crystal & symmetry & system & experiment & theory & result \\
\hline
MoZr2TiN4 & Pmm2 & - & - & r2SCAN & ρ$_{calc}$ 7.250 g/cm^3; mean distance to the closest neighbouring atom 2.178 angstrom; a-axis length 3.129 angstrom; cell length b 4.464 angstrom; c-axis lattice parameter 6.269 angstrom; average of the 6 shortest interatomic distances from the Mo site 2.224 angstrom \\
Mo$_{4}$Ru$_{3}$W & I4/mmm, tetragonal & - & - & r2SCAN & ρ$_{calc}$ 12.01 g/cm^3; mean distance to the closest neighbouring atom 2.653 angstrom; a-axis length 4.499 angstrom; c-axis lattice parameter 11.89 angstrom; average of the 8 shortest interatomic distances from the Mo site 2.697 angstrom \\
C$_{4}$HfNbV$_{2}$ & P2/m, monoclinic & - & - & r2SCAN & ρ$_{calc}$ 8.437 g/cm^3; mean distance to the closest neighbouring atom 2.149 angstrom; a-axis length 5.315 angstrom; cell length b 3.091 angstrom; c-axis lattice parameter 5.356 angstrom; conventional-cell β 109.6 degrees \\
AgAsTe2Tl2 & I-4m2, No. 119 & - & - & r2SCAN & ρ$_{calc}$ 6.944 g/cm^3; mean distance to the closest neighbouring atom 2.752 angstrom; a-axis length 4.563 angstrom; c-axis lattice parameter 19.45 angstrom; average of the 4 shortest interatomic distances from the Tl site 2.816 angstrom \\
GaNi$_{2}$Ta & Fm-3m, cubic & - & a = 5.933 Å (diffraction) & PBEsol & ρ$_{calc}$ 11.87 g/cm^3; mean distance to the closest neighbouring atom 2.557 angstrom; a-axis length 5.905 angstrom; average of the 8 shortest interatomic distances from the Ta site 2.557 angstrom \\
AsBiCdSn & I2$_{1}$2$_{1}$2$_{1}$, orthorhombic & - & - & r2SCAN & ρ$_{calc}$ 6.505 g/cm^3; mean distance to the closest neighbouring atom 2.730 angstrom; a-axis length 6.289 angstrom; cell length b 6.509 angstrom; c-axis lattice parameter 12.85 angstrom; average nearest-neighbor distance around Bi (CN = 4) 2.896 angstrom \\
AlCuHg$_{2}$Te$_{4}$ & I-4, tetragonal & - & - & r2SCAN & ρ$_{calc}$ 6.685 g/cm^3; mean distance to the closest neighbouring atom 2.652 angstrom; a-axis length 6.321 angstrom; c-axis lattice parameter 12.46 angstrom; average of the 4 shortest interatomic distances from the Te site 2.729 angstrom \\
Ge$_{2}$I$_{6}$V & C2/m, monoclinic & - & - & r2SCAN+rVV10 & ρ$_{calc}$ 5.125 g/cm^3; mean distance to the closest neighbouring atom 2.916 angstrom; a-axis length 15.51 angstrom; cell length b 4.168 angstrom; c-axis lattice parameter 9.956 angstrom; conventional-cell β 105.4 degrees \\
AlAsGa$_{2}$S$_{3}$ & Cm, monoclinic & - & - & HSE06 & ρ$_{calc}$ 3.514 g/cm^3; mean distance to the closest neighbouring atom 2.278 angstrom; a-axis length 12.85 angstrom; cell length b 3.777 angstrom; c-axis lattice parameter 6.658 angstrom; conventional-cell β 99.14 degrees \\
Ba$_{3}$La$_{4}$O$_{9}$ & R-3, rhombohedral & - & - & r2SCAN & ρ$_{calc}$ 5.792 g/cm^3; mean distance to the closest neighbouring atom 2.430 angstrom; a-axis length 6.382 angstrom; c-axis lattice parameter 27.11 angstrom; average of the 6 shortest interatomic distances from the La site 2.440 angstrom \\
NaGaBr3 & C2/m & - & - & r2SCAN & ρ$_{calc}$ 3.231 g/cm^3; mean distance to the closest neighbouring atom 2.504 angstrom; a-axis length 12.98 angstrom; cell length b 7.608 angstrom; c-axis lattice parameter 7.363 angstrom; conventional-cell β 109.9 degrees \\
Al$_{7}$Pt & P2/m, monoclinic & - & - & r2SCAN & ρ$_{calc}$ 5.167 g/cm^3; mean distance to the closest neighbouring atom 2.744 angstrom; a-axis length 4.765 angstrom; cell length b 2.848 angstrom; c-axis lattice parameter 9.238 angstrom; conventional-cell β 100.1 degrees \\
AuNi2In & I-4m2 & - & - & r2SCAN & ρ$_{calc}$ 12.33 g/cm^3; mean distance to the closest neighbouring atom 2.713 angstrom; a-axis length 3.837 angstrom; c-axis lattice parameter 7.854 angstrom; average of the 12 shortest interatomic distances from the Ni site 2.734 angstrom \\
GeO$_{2}$ & Fddd, orthorhombic & - & GeO2 (rutile structure, P42/mnm): density = 6.279 g/cm³ (298 K) & r2SCAN & ρ$_{calc}$ 5.576 g/cm^3; mean distance to the closest neighbouring atom 1.876 angstrom; average nearest-neighbor distance around Ge (CN = 6) 1.889 angstrom \\
AgAuCuIn$_{2}$ & P3m1, trigonal & - & - & r2SCAN & ρ$_{calc}$ 10.19 g/cm^3; mean distance to the closest neighbouring atom 2.715 angstrom; a-axis length 4.493 angstrom; c-axis lattice parameter 5.576 angstrom; average of the 11 shortest interatomic distances from the Cu site 2.832 angstrom \\
Ag$_{2}$BeGeSeTe$_{3}$ & P1, triclinic & - & - & r2SCAN & ρ$_{calc}$ 5.788 g/cm^3; mean distance to the closest neighbouring atom 2.452 angstrom; a-axis length 6.150 angstrom; cell length b 6.251 angstrom; c-axis lattice parameter 7.108 angstrom; average of the 4 shortest interatomic distances from the Ge site 2.568 angstrom \\
PdSb$_{2}$Sn & Cmmm, orthorhombic & - & - & PBEsol & ρ$_{calc}$ 8.077 g/cm^3; mean distance to the closest neighbouring atom 2.705 angstrom; a-axis length 5.659 angstrom; cell length b 8.251 angstrom; c-axis lattice parameter 4.127 angstrom; average of the 6 shortest interatomic distances from the Pd site 2.719 angstrom \\
CdLi$_{4}$N$_{2}$ & R-3m, rhombohedral & - & - & r2SCAN & ρ$_{calc}$ 3.644 g/cm^3; mean distance to the closest neighbouring atom 2.049 angstrom; a-axis length 3.595 angstrom; c-axis lattice parameter 20.54 angstrom; average of the 2 shortest interatomic distances from the Cd site 2.081 angstrom \\
LuPSeZr & R3m, rhombohedral & - & - & r2SCAN & ρ$_{calc}$ 7.572 g/cm^3; mean distance to the closest neighbouring atom 2.665 angstrom; a-axis length 3.772 angstrom; c-axis lattice parameter 20.08 angstrom; average of the 6 shortest interatomic distances from the Lu site 2.794 angstrom \\
InIrZnZr & F-43m, cubic & -1% uniaxial strain parallel to [110] & - & r2SCAN & ρ$_{calc}$ 11.11 g/cm^3; mean distance to the closest neighbouring atom 2.822 angstrom; distance from indium to the closest atom in its first coordination shell 2.822 angstrom; distance from indium to the furthest atom in its first coordination sphere 2.827 angstrom; average transverse strain 0.487 % \\
CsF$_{6}$I & R-3m, rhombohedral & - & - & r2SCAN & ρ$_{calc}$ 3.829 g/cm^3; mean distance to the closest neighbouring atom 2.161 angstrom; average of the 6 shortest interatomic distances from the I site 1.996 angstrom \\
CHf$_{2}$N$_{3}$Zr$_{2}$ & P4/mmm, tetragonal & - & - & PBEsol & ρ$_{calc}$ 10.43 g/cm^3; mean distance to the closest neighbouring atom 2.276 angstrom; a-axis length 4.557 angstrom; c-axis lattice parameter 4.553 angstrom; average of the 6 shortest interatomic distances from the Zr site 2.278 angstrom \\
As$_{2}$CdCu$_{2}$Sr & P-3m1, trigonal & - & - & PBEsol & ρ$_{calc}$ 6.935 g/cm^3; mean distance to the closest neighbouring atom 2.613 angstrom; a-axis length 4.170 angstrom; c-axis lattice parameter 7.583 angstrom; average of the 12 shortest interatomic distances from the Cd site 2.896 angstrom \\
BeGeNa$_{2}$SSe$_{3}$ & P1, triclinic & biaxial ε$_{∥}$ = +1.5%, (001) plane & - & r2SCAN & ρ$_{calc}$ 3.464 g/cm^3; mean distance to the closest neighbouring atom 2.359 angstrom; distance from sodium to the closest atom in its first coordination shell 2.800 angstrom; out-of-plane strain ε$_{⊥}$ for the (001) orientation -0.669 % \\